First-principles data

Compound	Space group	System	Functional	Theoretical bandgap energy [eV]	lab value
trigonal VMnRbBr6	P312	(11-20) surface plane, 6.7 Å thick	HSE	2.71	-
tetragonal Ba4SbTe2Cl	I4/mmm	(100) surface plane, 3.4 Å thick	HSE	1.37	-
trigonal ordered W0.5Mo0.5Ru3	P-3m1	(10-10) surface plane, 9.4 Å thick	HSEsol	0.00	-
monoclinic ZrInAgTe3	P21/m	(010) surface plane, 10.2 Å thick	mBEEF	0.00	-
monoclinic LaCaO4	Cm	(010) surface plane, 8.0 Å thick	AM05	0.00	-
rhombohedral Bi2Se2Te	R3m	two-dimensional (2D) nanosheet, 1 layer thick	LDA	0.88	bulk Bi2Se2Te (alloy, R-3m): band gap = 0.25 eV (ARPES at 10-80 K)
tetragonal TaTiGe	I4/mmm	-	GGA-PBEsol	0.00	-
monoclinic AgBa4Ge	C2/c	(001) surface plane, 9.2 Å thick	rev-vdW-DF2	0.00	-
orthorhombic BeGeN2	Pna21	(010) surface plane, 8.9 Å thick	HISS+SOC	4.53	bulk BeGeN2 (Pmc21): band gap = 4.9 eV (powder, diffuse reflectance)
monoclinic Al5Ni4Ru	C2/m	-	HSE12s	0.00	-
Na2KSb	-	(110) slab, ≈8 Å thick, Na → Li substitution at the outermost Na sites	HISS+SOC	0.92	-
orthorhombic Ti5Si2N3	Immm	-	r²SCAN	0.00	-